With HSE06, we obtain for a (0 0 1)-oriented TiOBr surface (Pmmn, no. 59) (top layer Br, then Ti, from the bulk band edges) a conduction band minimum below the vacuum level of 4.1 eV.
Calculations on the (1 0 0) surface of RbLaF4 (rubidium lanthanum fluoride) (Pnma, no. 62) (top layer half a plane of F, then F, from the bulk band edges) with HSE06 yield a conduction band minimum below the vacuum level of 0.4 eV.
Calculations on a (10-11)-oriented CuGeO3 surface (R-3, no. 148) (top layer Cu, then 2 O, from the bulk band edges) with HSE06 yield a conduction band minimum below the vacuum level of 3.4 eV.
When BaSi2 (Pnma) is measured, the electron affinity is 3.2 eV (film). With r²SCAN, we obtain for the (001) surface of orthorhombic BaSi2 (Pnma) (ending in Ba over 2 Si, from the bulk band edges) a conduction band minimum below the vacuum level of 2.0 eV.
Calculations on the (0 0 1) surface of YAgTe2 (yttrium silver telluride) (P-42_1m, no. 113) (top layer 2 Te, then Y, from the bulk band edges) with r2SCAN+rVV10 yield a conduction band minimum below the vacuum level of 3.9 eV.
Calculations on a (1 1 1)-oriented Hf3SiO8 surface (P-43m, no. 215) (top layer 3 O, then O and Hf3Si, from the bulk band edges) with HSE06 yield a conduction band minimum below the vacuum level of 3.1 eV.
With r2SCAN+rVV10, we obtain for the (0 0 1) surface of VO(S2O7)(SO4) (P-1, no. 2) (top layer O, then 2 O, from the bulk band edges) (remark: The electron affinity lies outside the usual range, so it may be wrong) a conduction band minimum below the vacuum level of 9.0 eV.
Calculations on a (0 0 1)-oriented Rb2AgAsS4 surface (P-1, no. 2) (top layer Ag, then 2 S, from the bulk band edges) with HSE06 yield a conduction band minimum below the vacuum level of 2.5 eV.
Calculations on a (1 0 0)-oriented TlH2PO4 surface (P2_1/c, no. 14) (top layer half a plane of H, then O, from the bulk band edges) with r²SCAN yield a conduction band minimum below the vacuum level of 1.9 eV.
Calculations on a (1 0 0)-oriented ordered Ta0.5Nb0.5O2 surface (C2/m, no. 12) (top layer O, then Nb, from the bulk band edges) with r²SCAN yield a conduction band minimum below the vacuum level of 3.8 eV.
With HSE06, we obtain for the (100) surface of Ba2CaIn2P4 (C2/m) (ending in P over In, from the bulk band edges) a conduction band minimum below the vacuum level of 3.9 eV.
Calculations on a (1 0 1)-oriented Bi2OS2 surface (P4/nmm, no. 129) (top layer BiS, then O, from the bulk band edges) with HSE06 yield a conduction band minimum below the vacuum level of 4.0 eV.
With r2SCAN+U, we obtain for a (1 1 0)-oriented inverse spinel NiGa2O4 surface (Imma, no. 74) (top layer half a plane of Ga, then NiGaO4, from the bulk band edges) a conduction band minimum below the vacuum level of 3.9 eV.
Calculations on a (1 1 0)-oriented AgTaO(SeO3)2 surface (Cmcm, no. 63) (top layer O, then half a plane of Ag, Se and 3 O, from the bulk band edges) with r2SCAN+rVV10 yield a conduction band minimum below the vacuum level of 3.6 eV.
Calculations on a (2 1 0)-oriented ordered Ba0.25Sr0.75O surface (Pm-3m, no. 221) (top layer SrO (out of BaSrO2), then Sr2O2, from the bulk band edges) with r²SCAN yield a conduction band minimum below the vacuum level of 0.6 eV.
With HSE06, we obtain for the (0 0 1) surface of Ca3Ga2O6 (calcium gallium oxide) (I4/mmm, no. 139) (top layer O, then Ca, from the bulk band edges) a conduction band minimum below the vacuum level of 2.3 eV.
In the lab, Sn2S3 (Pnma) shows an electron affinity of 3.56 eV (single crystal, 300 K, XPS and IPES). Calculations on the (1 0 0) surface of Sn2S3 (tin sulfide) (P2_1/m, no. 11) (top layer S, then SnS, from the bulk band edges) with HSE06 yield a conduction band minimum below the vacuum level of 4.5 eV.
Calculations on the (0 1 0) surface of BaLaAlTe4 (barium lanthanum aluminum telluride) (P2_1/m, no. 11) (top layer Te, then BaLaAlTe2, from the bulk band edges) with HSE06 yield a conduction band minimum below the vacuum level of 4.1 eV.
With r2SCAN+rVV10, we obtain for the (0 0 1) surface of Ba5CrN5 (barium chromium nitride) (C2/m, no. 12) (top layer Ba, then N, from the bulk band edges) a conduction band minimum below the vacuum level of 2.4 eV.
Calculations on the (110) surface of KSmP4O12 (C2/c) (ending in O over Sm, from the bulk band edges) with r²SCAN (remark: 4f levels left out) yield a conduction band minimum below the vacuum level of 1.3 eV.
With HSE06, we obtain for the (1 0 3) surface of Ba2YFe3O8 (barium yttrium iron oxide) (P4/mmm, no. 123) (top layer half a plane of O, then O and O, from the bulk band edges) a conduction band minimum below the vacuum level of 2.9 eV.
Calculations on a (0 0 1)-oriented RbBiSiS4 surface (P2_1/c, no. 14) (top layer Rb, then S, from the bulk band edges) with r2SCAN+rVV10 yield a conduction band minimum below the vacuum level of 1.9 eV.
With HSE06, we obtain for a (10-10)-oriented rhombohedral BaCN2 surface (top layer N, then Ba, from the bulk band edges) a conduction band minimum below the vacuum level of 1.5 eV.
With HSE06, we obtain for the (1 1 1) surface of CaGa4O7 (calcium gallium oxide) (C2/c, no. 15) (top layer O, then Ca, Ga and O, from the bulk band edges) a conduction band minimum below the vacuum level of 3.1 eV.